Computed values

## BiSbSeTe2 (C2), at 3 GPa
r2SCAN+D3(BJ) results
mean atomic volume: 29 Å3/atom

## Sn4S3Te (Cmmm), at 6 GPa
DFT (r2SCAN) results
mean atomic volume: 24 Å3/atom

## AlCrTiC (P3̄m1)
DFT (PBEsol) results
mean atomic volume: 12 Å3/atom

## CdI2-type NiO₂
r2SCAN+D3(BJ) results
mean atomic volume: 10 Å3/atom

## SnPbMgTe₃ (P3m1), uniaxial [0001] strain of +1.5%
DFT (r2SCAN) results
mean atomic volume: 31 Å3/atom

## C₁₇H₂₂B₁₀ (P1̄)
PET-OMat-S+D3(BJ) (machine-learned potential) results
mean atomic volume: 9 Å3/atom
lab value: volume = 9.63 Å³/atom (293 K, diffraction)

## hexagonal close-packed Pt
hybrid DFT (HSE06) results
mean atomic volume: 15 Å3/atom
lab value: Pt (Fm-3m): volume = 15.08 Å³/atom (diffraction)

## VNiO₄ (P2/c), uniaxial [010] strain of -2.25%
DFT (r2SCAN) results
mean atomic volume: 9 Å3/atom

## InHfLu (P4/nmm)
DFT (PBEsol) results
mean atomic volume: 24 Å3/atom

## ZrSi2 (P6422)
DFT (r2SCAN) results
mean atomic volume: 17 Å3/atom
lab value: ZrSi2 (Cmcm): volume = 16.71 Å³/atom (diffraction)

## Y3Co (Cmcm), at 6 GPa
PET-MAD-S 1.6 (machine-learned potential) results
mean atomic volume: 24 Å3/atom

## GaRhNbLi (F4̄3m)
DFT (r2SCAN) results
mean atomic volume: 14 Å3/atom

## tetragonal SrTiO3 (I4/mcm), +0.75% biaxial strain in the (110) plane
SevenNet-l3i5+D3(BJ) (machine-learned potential) results
mean atomic volume: 12 Å3/atom
lab value: unstrained SrTiO3 (I4/mcm): volume = 11.84 Å³/atom (diffraction)

## O (P4₁2₁2), at 4 GPa
SCAN+rVV10 results
mean atomic volume: 13 Å3/atom

## SnCd₂PbSe₄ (Fmmm)
PET-OMAD-S (machine-learned potential) results
mean atomic volume: 25 Å3/atom

## RhBiSe (P213), at 3 GPa
hybrid DFT (HSE06) results
mean atomic volume: 20 Å3/atom

## SnAl₇Cu₄Ni₂ (Pm)
MACE-MPA-0 (machine-learned potential) results
mean atomic volume: 15 Å3/atom

## PtTaSi (Pnma), biaxially strained by +1.5% in the (001) plane
HSE12 results
mean atomic volume: 15 Å3/atom

## NiPd₅ (P6̄2m)
DFT (PBEsol) results
mean atomic volume: 14 Å3/atom

## ordered Hf₂.₅Zr₀.₅Se₄ (P1), uniaxial [001] strain of -1%
DFT (r2SCAN) results
mean atomic volume: 22 Å3/atom

## MnAl6 (Cmcm)
DFT (PBEsol) results
mean atomic volume: 15 Å3/atom

## Sn2TiO4 (P42/mbc), +3% uniaxial strain along [110]
DFT (PBEsol) results
mean atomic volume: 15 Å3/atom

## Ga₃PAs₂ (I4̄m2)
WC results
mean atomic volume: 22 Å3/atom

## MoNb (C2/m)
DFT (PBEsol) results
mean atomic volume: 16 Å3/atom